Computed values

Formula; Space group; System; Theory; Volume [Å³ per atom]; experiment
trigonal GeBi2Sb2Te7; P3m1, no. 156; -; r²SCAN+rVV10; 33; -
monoclinic C5H5FIN; P2_1/m, no. 11; at 4.5 GPa; HSE06+D3; 11; -
hexagonal Co5Y; P6/mmm, no. 191; +1% uniaxial strain along [11-20]; DFT (PBEsol); 13; unstrained Co5Y (P6/mmm): volume = 13.88 Å³/atom (diffraction)
chalcopyrite MgSiP2; I-42d; +1% uniaxial strain along [100]; PBEsol+D3(BJ); 20; unstrained MgSiP2 (I-42d): volume = 20.65 Å³/atom (diffraction)
cubic lithium arsenate (Li3AsO4); P-43n, no. 218; +3% biaxial strain in the (001) plane; r2SCAN meta-GGA; 11; -
Ca2AlGaN2; P4mm; -; DFT (PBEsol); 16; -
tetragonal GaRu2Sc3; P4/mmm, no. 123; +2% biaxial strain in the (001) plane; r²SCAN+D3(BJ)-ATM; 17; -
tetragonal InRuTaSc; P4mm, no. 99; -; SCAN; 18; -
tetragonal Nb2TiSi2; P4/mbm, no. 127; -2.25% biaxial strain in the (001) plane; DFT (PBEsol); 15; -
rhombohedral CuPdLa2O6; R-3, no. 148; +1% biaxial strain in the (0001) plane; DFT (PBEsol); 12; -
tetragonal FeRu2V5; I4/mmm, no. 139; -2% uniaxial strain along [001]; MACE-MPA-0 (machine-learned potential); 13; -
rhombohedral BiInNaCs; R3m, no. 160; -; PET-OMat-S (machine-learned potential); 44; -
hexagonal Zr4O2SbS; P-6m2, no. 187; -; r²SCAN+SOC; 16; -
rhombohedral Pt3PdSe8; R-3, no. 148; +2.4% biaxial strain in the (0001) plane; PET-OMat-S (machine-learned potential); 21; -
triclinic C6F8O4; P-1, no. 2; at 3 GPa; vdW-DF3-opt2; 10; -
CS2; R-3c; at 1 GPa; rVV10; 23; -